Simulation summary

| formula | space group | case | functional | remark | result | measured |
|---|---|---|---|---|---|---|
| LuCuO3 | Pnma | (100) surface, 12.2 Å film | GGA-PBEsol | - | surface energy σ 1.12 J m-2 | - |
| SnCdCu2S2Se2 | Fmm2 | Bi incorporated on the Sn sublattice, 1/4 substitution | r²SCAN | doubtful: the moment doesn't fit the electron count, so bands are partly filled on this k-mesh | M_tot per cell 0.864 μ_B; highest spin magnetic moment among all atomic sites 0.088 μ_B | - |
| Al2Mn2WCrMo2 | P-4m2 | - | LDA | doubtful | volume 13.0 Å3/atom | - |
| RuMo7N8 | P3m1 | - | MS-B86bl | - | D(E) averaged from about 0.4 eV below to about 0.4 eV above EF 0.359 states/eV per atom | - |
| Ga4CaSrO8 | Imm2 | neutral F in an interstitial position, 28 atoms per supercell | GGA-PBEsol | - | M_tot per cell 1 μ_B; highest spin magnetic moment among all atomic sites 0.473 μ_B | - |
| InZnZr2 (110) surface | P4/mmm | 4.3 Å thick film | r²SCAN | - | workfunction 3.67 eV | - |
| TiHf2Se4Te2 | - | neutral Se-site vacancy (site 2 of 4) in a sheet, 27 atoms per supercell | HSE | doubtful | workfunction 4.71 eV | - |
| alpha-SnSe | Pnma | sheet, 3 layers | LDA | - | valence band maximum below the vacuum level 4.78 eV | SnSe (orthorhombic (GeS-type, Pnma)): ionisation energy 4.92 eV ((100) face, XPS secondary cut-off) |
| Al2CuNi | P4/mmm | - | r²SCAN | - | volume 12.3 Å3/atom | - |
| PbAuNaSe2 | P-1 | neutral Au self-interstitial, relative to the pure elements, supercell of 30 atoms | r2SCAN+SOC | doubtful: it includes the strain energy of another functional's geometry | defect formation energy 1.51 eV | - |
| CrAg7 | Fm-3m | neutral Ag-on-Cr antisite, 32-atom cell | r²SCAN | - | D(E) averaged from about 0.4 eV below to about 0.4 eV above EF 0.283 states/eV per atom; spin polarization near the Fermi level -4.55 %; M_tot per cell 13.52 μ_B; highest spin magnetic moment among all atomic sites 4.160 μ_B | - |
| InVF3 (110) surface | C2/m | 11.1 Å thick film | r²SCAN | - | surface energy σ 0.37 J m-2 | - |